DFT results

* FeSi-type RuSi (P213): DFT-HSE06 calculated minimum vertical gap between the valence and conduction bands 0.83 eV, calculated SOC-corrected band gap 0.65 eV [observed: band gap = 0.31 eV (activated resistivity)]
* triclinic Mg8V5O16 (P1): r²SCAN+U modulus of rigidity 87 GPa, modulus of elasticity in tension 221 GPa
* rhombohedral Sr2PtZn (R3m): r²SCAN+rVV10 mass density 5.57 g cm⁻³, energy relative to the most stable decomposition products -18 meV/atom, E_coh 3.53 eV/atom, total density of states (TDOS) at EF 0.52 per eV per atom
* orthorhombic germanium telluride (GeTe) (Cmc21): r²SCAN+rVV10 mass density 6.22 g cm⁻³, E_coh 3.32 eV/atom [observed: GeTe (R3m): density = 6.2 g/cm³, cohesive energy = 589 kJ/mol (heats of formation)]
* Sc4Mg3 (I4/mmm): r²SCAN+rVV10 modulus of rigidity 33 GPa, modulus of elasticity in tension 82 GPa
* tetragonal Al2GeTe (I-42d): DD-RSH-CAM with spin-orbit coupling calculated DD-RSH-CAM Eg(min. direct) − Eg(fundamental) 0.00 eV
* Sr2MoO5 (Pnma): r²SCAN+rVV10 volume per atom 13.4 Å³/atom
* rhombohedral CdSnBiSb (R3m): RPBE (remark: on (0001)) double-layer capacitance (RPBE) 14.1 μF/cm², zero-charge potential calculated with the RPBE functional -0.73 V